Computed values

tungsten vanadium carbide WV2C3 in Cm, No. 8 by r2SCAN+SOC => volume per atom 9.6 Å3/atom
rubidium scandium selenide RbScSe2 in R-3m, No. 166 by GGA-PBEsol => volume per atom 26.5 Å3/atom
ordered Ru5Si0.5Ge0.5 in C2/m, No. 12 by GGA-PBEsol => volume per atom 13.4 Å3/atom
Be1 S4 Te2 Zn5 in Cm, No. 8 by r²SCAN => volume per atom 21.4 Å3/atom
mercury oxide HgO in R3m, No. 160 by HSE => volume per atom 17.5 Å3/atom; vs lab value: HgO (Imm2): volume = 16.13 Å³/atom (diffraction)
TaIrRhZn in Imm2 by MACE-MPA-0 (machine-learned potential) => volume per atom 14.9 Å3/atom
skutterudite CoSb3, at p = 1.5 GPa by DFT-LDA => volume per atom 22.1 Å3/atom; vs lab value: CoSb3 (Im-3) at ambient pressure: volume = 23.05 Å³/atom (diffraction)
Mg2 O8 Sn1 W1 Zn2 in C2/m, No. 12 by GGA-PBEsol => volume per atom 11.5 Å3/atom
intermetallic TaCoNi2 in Fmmm, No. 69 by r2SCAN+rVV10 => volume per atom 11.8 Å3/atom
intermetallic Pd4ZnCuAl2 in Cmmm, No. 65 by r²SCAN => volume per atom 13.8 Å3/atom
As1 Ga4 N2 P1 in R3m, No. 160 by HISS => volume per atom 15.8 Å3/atom
La2NiCuC in P4/mmm by r2SCAN+rVV10 => volume per atom 20.3 Å3/atom
MgZnPbSnS4 in P2/m by r²SCAN => volume per atom 21.2 Å3/atom
intermetallic Y2LuAuZn2 in P-3m1, No. 164 by HSE12 => volume per atom 22.7 Å3/atom
intermetallic Zr2AgGa in P4/mmm, No. 123 by WC => volume per atom 18.6 Å3/atom
rhombohedral LaFeO3 in R-3c, -1.2% biaxial strain in the (0001) plane by GGA-PBEsol (remark: doubtful) => volume per atom 11.0 Å3/atom; vs lab value: unstrained LaFeO3 (Pnma): volume = 12.10 Å³/atom (50 K, diffraction)
cadmium mercury zinc sulfide CdHgZn2S4 in I-4, No. 82 by r²SCAN => volume per atom 22.4 Å3/atom
Ir2Cu3 in C2/m by OFR2 => volume per atom 12.8 Å3/atom
intermetallic LiMgLaPd2 in I-4m2, No. 119 by vdW-DF-cx => volume per atom 20.2 Å3/atom
delafossite AgAlO2 in R-3m, No. 166, (10-10) biaxial strain, ε = +0.8% by GGA-PBEsol => volume per atom 11.1 Å3/atom; vs lab value: unstrained AgAlO2 (P63/mmc): volume = 11.09 Å³/atom (diffraction)
In2Al2SbAs3 in Cm by SCAN+rVV10 => volume per atom 26.7 Å3/atom
intermetallic LiPd2Sn in Fm-3m, No. 225 by PET-MAD-S 1.6 (machine-learned potential) => volume per atom 15.6 Å3/atom; vs lab value: volume = 15.36 Å³/atom (diffraction)
zinc telluride ZnTe in Pmmn, No. 59 by GGA-PBEsol => volume per atom 30.5 Å3/atom; vs lab value: ZnTe (F-43m): volume = 28.22 Å³/atom (diffraction)
SrRuO4F in C2/m by r²SCAN => volume per atom 18.9 Å3/atom